DFT results

Q: What does r²SCAN give for VLa2CdO6 (R-3)?
A: The magnetization M is 0.10 μB/atom.

Task: estimate the optB88-vdW result for AlNiCoNb (F-43m) (under uniaxial strain of +2% in the [111] direction, other dimensions fixed).
Answer: magnetization M 0.22 μB/atom

Task: estimate the vdW-DF2 result for L10 FeNi (P4/mmm).
Answer: magnetization M 1.62 μB/atom
When Fe0.5Ni0.5 (alloy, Fm-3m) is measured, the saturation moment per atom is 1.56 μB (single crystal, 300 K, disordered, volume magnetization).

Q: What does r²SCAN give for FeCe3N (Pm-3m) (remark: not the ground state)?
A: The magnetization M is 1.05 μB/atom.

Q: What does HSE12s give for Ge2MnSe4 (R-3m) (pressure: 3 GPa)?
A: The magnetization M is 0.58 μB/atom.

Task: estimate the optB86b-vdW result for ZrNi2Sn (Fm-3m) (on the lattice of NbNi2Sn).
Answer: magnetization M 0.00 μB/atom

Task: estimate the r²SCAN result for Ag7Co (Fmmm).
Answer: magnetization M 0.00 μB/atom

Task: estimate the HSE03 result for NiCoFe4B4 (C2/m).
Answer: magnetization M 1.37 μB/atom

Task: estimate the PBEsol+U result for MnBa2TeO6 (Fm-3m) (remark: not the ground state).
Answer: magnetization M 0.50 μB/atom

Q: What does AM05 give for Al6NbMo (C2/m)?
A: The magnetization M is 0.05 μB/atom.

Task: estimate the rVV10 result for CoNi2Ga (P4/mmm).
Answer: magnetization M 0.48 μB/atom

Task: estimate the OFR2 result for MnCo4Fe (P6/mmm) (remark: doubtful).
Answer: magnetization M 0.69 μB/atom

Q: What does HSE06+D3(BJ) give for SnMoVTiS8 (P2/m)?
A: The magnetization M is 0.25 μB/atom.

Q: What does MVS give for MoCoF6 (R-3) (remark: not the ground state)?
A: The magnetization M is 0.62 μB/atom.

Task: estimate the r²SCAN result for Heusler NbCo2Al (Fm-3m) (+3% shear strain between [001] and [110]).
Answer: magnetization M 0.50 μB/atom
In the lab, unstrained NbCo2Al (L2_1, Fm-3m) shows a saturation moment per atom of 0.338 μB.

Q: What does r²SCAN give for IrAsO4 (I41md)?
A: The magnetization M is 0.00 μB/atom.

Q: What does PBEsol give for CdAu2Ce (Fm-3m) (remark: doubtful)?
A: The magnetization M is 0.11 μB/atom.

Q: What does r²SCAN give for Y6Al2CrN3 (C2/m) (remark: not the ground state)?
A: The magnetization M is 0.39 μB/atom.

Q: What does LDA give for TiNbTa2S8 (Pmm2)?
A: The magnetization M is 0.00 μB/atom.

Q: What does BLYP give for NiCrSe2 (P-31m) (at the lattice parameters of TiCrSe2) (remark: doubtful)?
A: The magnetization M is 0.77 μB/atom.

Task: estimate the HSE06 result for Ta2MnO6 (C2/m).
Answer: magnetization M 0.56 μB/atom

Q: What does AM05 give for Mn2CoSn (F-43m) (+2% biaxial strain in the (111) plane) (remark: doubtful: the run may have ended in a false, metastable or unconverged electronic or spin state)?
A: The magnetization M is 2.01 μB/atom.
Measurements on unstrained Mn2CoSn (F-43m) find a saturation moment per atom of 0.745 μB (polycrystal, 5 K, SQUID).

Task: estimate the LDA result for RhAuMnHf (F-43m).
Answer: magnetization M 1.02 μB/atom

Q: What does r2SCAN+rVV10 give for NiCo3Rh2 (C2/m) (uniaxial strain ∥ [001]: +2%)?
A: The magnetization M is 1.39 μB/atom.

Q: What does PBEsol give for Ag2NiGd3 (P4/mmm)?
A: The magnetization M is 3.60 μB/atom.

Q: What does r²SCAN give for RhCu (Pm-3m)?
A: The magnetization M is 0.58 μB/atom.

Q: What does r²SCAN give for Co4Mn3Ge (I4/mmm) ((100) in-plane biaxial strain of +1.6%, no out-of-plane cell relaxation)?
A: The magnetization M is 1.64 μB/atom.

Q: What does PBEsol+U+SOC give for DyTi2Co2 (I4/mmm) (+1.5% uniaxial strain along [100], other dimensions held)?
A: The magnetization M is 1.03 μB/atom.

Task: estimate the HSE06 result for Pt8Co (I4/mmm).
Answer: magnetization M 0.57 μB/atom

Q: What does r²SCAN give for Cu2Ga2O5 (R3m)?
A: The magnetization M is 0.22 μB/atom.

Task: estimate the MS-B86bl result for Co3Pt (Pm-3m).
Answer: magnetization M 1.54 μB/atom

Task: estimate the HSE06 result for NiPt2W (P4/mmm).
Answer: magnetization M 0.51 μB/atom